Calculated properties

[BLYP] wurtzite InSb (P63mc), +1.6% uniaxial strain along [1-100]: E_strain = 1.350 meV/atom, longitudinal stress in uniaxial tension (+) or compression (−) = 0.723 GPa
[optB88-vdW] Pt2 Sn1 Te6 (P-3m1, No. 164), under uniaxial strain of -2.4% in the [0001] direction, other dimensions fixed: calculated E_gap = 0.00 eV
[MS2] Ge1 O1, free-standing 2D crystal: electron affinity χ = 3.46 eV
[DFT-PBE] Al5 In1 (P2/m, No. 10): cell volume per atom = 18.4 Å³/atom
[B3LYP] Ba1 O6 Sr1 Ti2 (Amm2, No. 38): calculated smallest valence-to-conduction band gap at the same k-point = 3.787 eV [expt.: Ba1 O6 Sr1 Ti2 (alloy, Pm-3m): smallest direct gap 3.96 eV (film, optical transmittance)]
[DFT-PBE] ScPO4 (I-4): enthalpy of formation = -2.86 eV per atom
[PET-OMat-S (machine-learned potential)] fluorite TiO2 (Fm-3m, No. 225): lowest zone-centre optic mode frequency (negative when imaginary) = -50.35 1/cm
[PET-OMat-S (machine-learned potential)] In2AlP3 (Cc): enthalpy of formation = -0.36 eV per atom
[DFT-PBE] ordered HgSe0.5Te0.5 (R-3m, No. 166): DOS within ~0.2 eV of EF = 0.589 states/eV per atom, mean Fermi velocity ⟨vF⟩ = 5.943 10⁵ m/s
[DFT-PBEsol] Nb7V (P2/m), +2.4% uniaxial strain along [010], other dimensions held: mean nearest-neighbour (NN) spacing = 2.775 Å, min. Nb–1NN distance = 2.764 Å, longest Nb–X distance (X = first-shell neighbor) = 3.341 Å
[DFT-PBEsol] Ba2 O6 Pb1 Zr1 (P4/mmm, No. 123): theoretical density = 7.338 g/cm^3, mean nearest-neighbour (NN) spacing = 2.271 Å, lattice parameter along the a axis = 4.238 Å, c lattice constant = 8.431 Å, mean Zr-site bond distance (CN = 6) = 2.098 Å
[PET-MAD-S 1.6+D3(BJ) (machine-learned potential)] Bi1 Sb1 Se1 Te2 (R3m, No. 160): lowest zone-centre optic mode frequency (negative when imaginary) = 40.19 1/cm
[PET-OMat-S (machine-learned potential)] C2 N2 Nb1 W3 (Pmm2, No. 25), +2% isotropic strain within the (001) plane: cell volume per atom = 11.0 Å³/atom
[DFT-PBEsol] CsSnI2Br perovskite (P4/mmm), +1.5% uniaxial strain along [100]: c lattice constant = 5.742 Å, theoretical density = 4.371 g/cm^3, mean nearest-neighbour (NN) spacing = 3.236 Å, min. Br–1NN distance = 2.871 Å, longest Br–X distance (X = first-shell neighbor) = 2.871 Å, mean lateral strain ε_lat = -0.145 %
[DFT-PBEsol] Ag1 Hg2 N1 (P4/mmm, No. 123): enthalpy of formation = 0.84 eV per atom
[SevenNet-0 (machine-learned potential)] Sr2HfTiO6 (Amm2): cell volume per atom = 13.5 Å³/atom
[DFT-PBEsol] Ag1 Na2 O2 Tl1 (I4mm, No. 107): C13 = 29.64 GPa, C33 = 48.28 GPa, C44 = 3.23 GPa, ν_VRH = 0.378
[HSE06@PBE] MgZnTe2 (R3m), -1% uniaxial strain along [11-20]: calculated smallest valence-to-conduction band gap at the same k-point = 2.152 eV
[DFT-PBEsol] ordered Ga0.5Al0.5N (Pmn2_1, No. 31): me* = 0.25 mₑ
[EAM (force field)] Cu1 W3 (Cmmm, No. 65), 4.5 GPa: cell volume per atom = 15.1 Å³/atom
[DFT-PBE] MnAuSb (F-43m) (remark: not the ground state; without LO-TO splitting): highest optical phonon frequency at Γ = 135 1/cm
[DFT-PBE] HfPdSi (Pnma), at 5 GPa: longest Pd–X distance (X = first-shell neighbor) = 3.101 Å, dilatation ΔV/V = -2.760 %
[SevenNet-0 (machine-learned potential)] ordered Nb0.5Ta0.5Si2 (Pmma, No. 51): G_VRH = 46.22 GPa, Hill-averaged Young's modulus = 126.8 GPa
[DFT-PBEsol] O8 Sn3 Ti1 (Cmmm, No. 65): lowest zone-centre optic mode frequency (negative when imaginary) = 116.2 1/cm, one-third of the trace of the high-frequency dielectric tensor = 5.154